Computed values

| Formula | Space group | System | lab value | Method | Remark | Volume [Å³ per atom] |
|---|---|---|---|---|---|---|
| Mg₂Zn₃O₅ | I4̄m2 | - | - | GGA-PBEsol | - | 11.9 |
| Ta₂Si₃C₄Ge | I4̄m2 | biaxial ε∥ = -1.5%, (110) plane | - | MS-PBEl | - | 13.5 |
| Ca₂PbS₃ | P3̄m1 | - | - | PET-MAD-S 1.6 (machine-learned potential) | - | 24.5 |
| ZrV₄W | F4̄3m | - | - | r²SCAN | - | 15.2 |
| MoRuCu | I4mm | - | - | r2SCAN+SOC | - | 13.7 |
| Ba₃STe₂ | I4/mmm | - | - | GGA-PBEsol | - | 38.6 |
| Ga₃AlPAs₃ | P3m1 | biaxial ε∥ = -2%, (0001) plane | - | PET-OMat-S+D3(BJ) (machine-learned potential) | - | 21.5 |
| Ti₂PtPdIn₂ | P6̄m2 | - | - | r²SCAN | - | 17.3 |
| Sn₂HfSiS₂Se₆ | Cm | - | - | rVV10 | - | 25.2 |
| NbW4TiC6 | P-6m2 | - | - | revTPSS | - | 10.6 |
| NbRhPtCu | I4̄m2 | - | - | LDA | - | 14.1 |
| WSi₂ | Fddd | - | WSi2 (I4/mmm): volume = 13.48 Å³/atom (diffraction) | optB88-vdW | - | 13.8 |
| zinc-blende CdTe | - | -0.8% strain applied along the [110] axis | unstrained CdTe (F-43m): volume = 34.01 Å³/atom (diffraction) | PBEsol+D3 | - | 33.6 |
| InAu₂Sb | R3̄m | +0.8% strain applied along the [11̄00] axis | - | LDA | doubtful: it relaxed to a cell whose proportions differ from the given one's by over 8% | 21.5 |
| La2PdPtIn2Ga4 | C222 | - | - | MACE-MPA-0 (machine-learned potential) | - | 21.2 |
| Tl₃TeI | C2/m | - | - | r2SCAN+rVV10 | - | 37.4 |